Calculated properties

crystal & symmetry & system & method & result & expt. \\
\hline
Sr$_3$Sn$_2$O$_7$ & I4/mmm & - & r2SCAN & density 5.958 g/cm³; mean distance to the nearest neighbour 2.166 Å; lattice constant a 4.063 Å; lattice constant c 20.67 Å; mean distance from the Sn site to its 6 nearest neighbours 2.036 Å & - \\
Sr2ZrRuO6 & P4/mbm & +2% uniaxial strain along [110], other dimensions held & optB88-vdW & density of states within about 0.4 eV of the Fermi level 0.445 states/eV per atom; energy relative to the unstrained cell 3.989 meV/atom; uniaxial stress, positive in tension 4.802 GPa & - \\
ReMoWO9 & P3m1 & - & PBE & volume 13.9 Å³/atom & - \\
Sn$_4$Ge$_3$Si$_3$ & Imm2 & - & PET-OMAD-S (machine-learned potential) & shear modulus (Hill average) 27.56 GPa; Young's modulus (Hill average) 71.16 GPa; Poisson's ratio (Hill average) 0.291; Vickers hardness (empirical estimate) 4.162 GPa; longitudinal speed of sound in a polycrystal 4.364 km/s; transverse speed of sound in a polycrystal 2.370 km/s & - \\
Pt$_4$GeSi$_3$ & Pm & +1% uniaxial strain along [010] & MACE-MPA-0 (machine-learned potential) & energy relative to the unstrained cell 0.591 meV/atom; uniaxial stress, positive in tension 1.209 GPa & - \\
Ge$_4$Si & R$\bar{3}$m & - & r2SCAN & volume 22.2 Å³/atom & - \\
MgHfO$_3$ (magnesium hafnate) & R32 & - & PBE & lowest optical phonon at the zone centre (negative if imaginary) 139.0 cm⁻¹ & - \\
CuO (copper(II) oxide) & P4$_2$/mmc & -1.5% biaxial strain in the (001) plane & PBE & calculated band gap 0.00 eV & - \\
ZnSiN$_2$ (zinc silicon nitride) & R3m & - & PBE+D3 & hole mass (harmonic mean over directions) 0.591 m_e & - \\
monoclinic hafnium dioxide & P2$_1$/c & -0.5% biaxial strain in the (100) plane & LDA (VWN) & calculated smallest direct gap 3.873 eV & unstrained HfO2 (monoclinic, P21/c): smallest direct gap = 5.61 eV (powder, 300 K, diffuse reflectance) \\
HfGe$_3$ & I4/mmm & - & MACE-MPA-0 (machine-learned potential) & volume 18.6 Å³/atom & - \\
Li$_2$CuI$_3$ & P$\bar{3}$m1 & - & PBE & hole mass (harmonic mean over directions) 0.951 m_e & - \\